Computed values

Compound  Symmetry  Case  Theory  Remark  Volume per atom [Å³/atom]  measured
MgCdHg2Se4  P3m1, no. 156  P3m1-type order, 20% pairs of dissimilar atoms  DFT-PBEsol  -  28.1  -
La3AuN3  P4/mmm  -  vdW-DF-C09  -  18.1  -
Ru3PtNi2  Cmmm, no. 65  -  DFT-PBEsol  -  12.7  -
MnNi3  I4/mmm  -  DFT-r2SCAN  doubtful  11.2  MnNi3 (Pm-3m): volume 11.60 Å³/atom (diffraction)